Computed values

NiCu6Ge (P-6m2) | r²SCAN | calculated electronic band gap 0.0 eV
MoHf4N4 (I4/m, no. 87), with the lattice vectors of Hf4ZrN4 | HSE | electronic density of states near the Fermi level (within about 0.2 eV) 0.190 states/eV per atom
TiW2Se6 (P-6m2, no. 187) | HSE (remark: doubtful: the gap is so narrow that the bands may be crossed or inverted) | calculated smallest direct gap 1.318 eV
CoRu3Sc2 (R-3m, no. 166), +2% uniaxial deformation along [0001], cell otherwise fixed | r²SCAN | electronic density of states near the Fermi level (within about 0.2 eV) 0.706 states/eV per atom | spin polarization near the Fermi level -25.74 % | largest single-site spin moment (m_max) 1.504 μ_B | orbital moment of the most magnetic element 0.087 μ_B | strain energy per atom 5.417 meV/atom | uniaxial normal stress (compression negative) 5.462 GPa
Mo2TiHfSi4 (Pmm2, no. 25) | PET-OMat-S (machine-learned potential) | volume per atom 16 Å3/atom
monoclinic ZrO2, +6.75% [100]/[010] shear strain | rigid-ion Morse (force field) | strain energy per atom 28.70 meV/atom | shear stress 11.45 GPa
VNb3O8 (Pmmm, no. 47) | GGA-PBEsol | total magnetic moment per atom 0.2 μB per atom
Ni2Co3 (P4/mmm, no. 123) | PET-OMat-S (machine-learned potential) | second-order elastic constant C44 135.1 GPa | Poisson's ratio νH in the Hill approximation 0.279 | polycrystalline P-wave velocity 5.847 km/s | transverse acoustic velocity vT in polycrystalline form 3.240 km/s | elastic Debye temperature θD 485.7 K
Cu3Ag5 (P4/mmm, no. 123) | AM05 (remark: doubtful: it includes the strain energy of another functional's geometry) | formation energy 0.0 eV per atom
Sr2ZrPbO6 (I4/m) | TM (remark: doubtful: it includes the strain energy of another functional's geometry) | formation energy -2.6 eV per atom
Cu2SrO4 (I41/a, no. 88), +1.2% [110]/[001] shear strain | GGA-PBEsol (remark: doubtful: two programs disagree under PBEsol) | electron effective mass 7.36 m₀
TaO (P4/nmm, no. 129) | OFR2 | calculated electronic band gap 0.0 eV
HI3 (P21/m, no. 11) | ωB97X | calculated smallest direct gap 5.913 eV | median optical transition energy 11.47 eV
Ni2Pd5Fe2Si (P4/mmm, no. 123) | GGA-PBEsol (remark: doubtful) | total magnetic moment per atom 0.9 μB per atom
TaMo6Cr (Cmmm) | GGA-PBEsol (remark: without LO-TO splitting) | highest optical phonon frequency at Γ 267 cm-1
MnSbS2Br (C2/m, no. 12), biaxially strained by -1% in the (001) plane | GGA-PBEsol | largest single-site spin moment (m_max) 4.309 μ_B | strain energy per atom 1.408 meV/atom | mean biaxial stress (tension positive) -0.983 GPa
Zn4SSe3 (Pmn21) | HSE | a-axis length 7.951 angstrom | length of lattice vector b 6.886 angstrom | length of lattice vector c 6.520 angstrom | ρ_calc 4.936 g/cm3 | mean nearest-neighbour (NN) spacing 2.396 angstrom
PdCo (Pmma, no. 51), biaxially strained by +1.5% in the (001) plane | DFT-LDA | electronic density of states near the Fermi level (within about 0.2 eV) 1.161 states/eV per atom | average Fermi velocity 2.570 10⁵ m/s | spin polarization near the Fermi level -76.76 % | largest single-site spin moment (m_max) 1.839 μ_B | strain energy per atom 6.959 meV/atom | mean biaxial stress (tension positive) 5.538 GPa [experimental value: unstrained Co0.5Pd0.5 (alloy, Fm-3m): ordered moment = 1.97 μB (for Co, magnetic diffuse neutron scattering)]
Ni2B (P63/mmc) | SCAN | electronic density of states near the Fermi level (within about 0.2 eV) 0.605 states/eV per atom
ZnHg4Se4Te (Imm2, no. 44), biaxially strained by -2% in the (001) plane | SevenNet-l3i5 (machine-learned potential) | strain energy per atom 2.935 meV/atom | mean biaxial stress (tension positive) -0.773 GPa
HgAgLa2 (Fm-3m, no. 225) | PET-OMAD-S (machine-learned potential) | Voigt–Reuss–Hill shear modulus 5.97 GPa | VRH-averaged elastic modulus E 17.29 GPa | second-order elastic constant C11 55.89 GPa | second-order elastic constant C12 55.15 GPa | second-order elastic constant C44 18.16 GPa | Poisson's ratio νH in the Hill approximation 0.448
HfNiGe2 (Pmn21), +1.5% biaxial strain in the (100) plane | r²SCAN | a-axis length 3.841 angstrom | length of lattice vector b 6.160 angstrom | length of lattice vector c 5.520 angstrom | ρ_calc 9.724 g/cm3 | mean nearest-neighbour (NN) spacing 2.466 angstrom | shortest center-to-vertex distance in the Ge coordination polyhedron 2.371 angstrom
Co2Ni3Mo (P-6m2, no. 187) | vdW-DF-C09 (remark: doubtful: it includes the strain energy of another functional's geometry) | formation energy 0.1 eV per atom
AlFe6Si (R-3m, no. 166) | GGA-PBEsol | electronic density of states near the Fermi level (within about 0.2 eV) 0.921 states/eV per atom | spin polarization near the Fermi level -5.83 % | largest single-site spin moment (m_max) 2.365 μ_B